TaNb2Ga (space group P42/mmc) was studied in PBEsol, where its volume equals 16.8 Å³/atom.

Mg2Rh2B (space group Immm) was studied in r2SCAN, where its volume equals 14.3 Å³/atom.

Bi₂AsTe₂SI₃ (space group P3m1) was studied in rev-vdW-DF2, where its volume equals 34.2 Å³/atom.

MgGa₂SiAs₄ (space group I-42m) was studied in HSE06, where its volume equals 23.2 Å³/atom.

SrPtH4 (space group C2/c) was studied in r2SCAN+rVV10, where its volume equals 12.0 Å³/atom.

Within r2SCAN+rVV10, the cesium cadmium tin selenide Cs₂Cd₅SnSe₈ (space group C2/c) is found to have a volume of 32.0 Å³/atom.

Within r2SCAN+U, Ni₅SiO₈ (space group F-43m) is found to have a volume of 9.6 Å³/atom.

CuGaSi₂AsP₃ (space group P1) was studied in r2SCANh, where its volume equals 18.9 Å³/atom.

RhSnSbO₆ (space group P4₂nm) was studied in r2SCAN, where its volume equals 11.5 Å³/atom.

the scandium magnesium nitride Sc₂Mg₁₂N₃ (space group R-3m) was studied in PBEsol, where its volume equals 18.5 Å³/atom.

Within r2SCAN, the Sc-Ga compound ScGa₂ (space group Imma) is found to have a volume of 17.7 Å³/atom. Measurements on it find a volume of 18.06 Å³/atom (diffraction).

MnO (space group I-4m2) was studied in r2SCAN+U, where its volume equals 13.2 Å³/atom. Measurements on MnO (Fm-3m) find a volume of 11.02 Å³/atom (diffraction).

Within r2SCAN, the tantalum vanadium iridium germanide TaVIr₂Ge₂ (space group I-42d) is found to have a volume of 17.1 Å³/atom.

Within PBEsol, the Li-Sr-Al-Sn compound LiSr₂AlSn₂ (space group Ibam) is found to have a volume of 27.4 Å³/atom.

Within r2SCAN+rVV10, Sr2ZnSb2 (space group Pm) is found to have a volume of 31.0 Å³/atom.

SiO2 (space group Immm) was studied in r2SCAN, where its volume equals 22.0 Å³/atom. When SiO2 (P3121) is measured, the volume is 12.56 Å³/atom (diffraction).

LiAlW₂Si₃N₈ (space group Cm) was studied in r2SCAN, where its volume equals 10.5 Å³/atom.

the yttrium cadmium zinc phosphide YCd₂ZnP₃ (space group P6₃/mmc) was studied in PBEsol, where its volume equals 21.3 Å³/atom.

Within r2SCAN+rVV10, 2H-LiNbSe2 (space group P63/mmc) is found to have a volume of 18.0 Å³/atom.

the lanthanum nickel copper silicide La₂NiCu₃Si₄ (space group P-4m2) was studied in r2SCAN, where its volume equals 16.8 Å³/atom.

Within HSE06, the sodium strontium sulfide Na₂SrS₂ (space group P-3m1) is found to have a volume of 24.6 Å³/atom.

Within r2SCAN+rVV10, Al2VSe2S2 (space group P-3m1) is found to have a volume of 21.4 Å³/atom.

Within r2SCAN, Nb2ZnAl5 (space group P4/mmm) is found to have a volume of 15.8 Å³/atom.

Within r2SCAN+rVV10, Cs₂RuOs(CN)₆ (space group Fm-3m) is found to have a volume of 17.4 Å³/atom.

the nickel gallium telluride Ni₅Ga₂Te₂ (space group P-3m1) was studied in r2SCAN, where its volume equals 16.2 Å³/atom.

Within r2SCAN, ScOF (space group P-6m2) is found to have a volume of 14.3 Å³/atom. In the lab, ScOF (P21/c) shows a volume of 11.46 Å³/atom (diffraction).

PbAl9P9Te2S36 (space group P1) was studied in r2SCAN+rVV10, where its volume equals 25.2 Å³/atom.

Within r2SCAN+rVV10, Rb₂Tl₂PdSn₂Te₉ (space group Fmmm) is found to have a volume of 33.9 Å³/atom.

Within r2SCAN, AgAuInGaTe₃Se (space group P1) is found to have a volume of 30.8 Å³/atom.

SrCuPF (space group P4/nmm) was studied in r2SCAN, where its volume equals 17.1 Å³/atom.

the sodium tungsten oxide Na₂W₂O₇ (space group C2) was studied in r2SCANh, where its volume equals 14.1 Å³/atom. Experiment gives Na2W2O7 (Cmce) a volume of 14.36 Å³/atom (diffraction).

Within rev-vdW-DF2, the hafnium selenide HfSe (space group R-3m) is found to have a volume of 23.7 Å³/atom.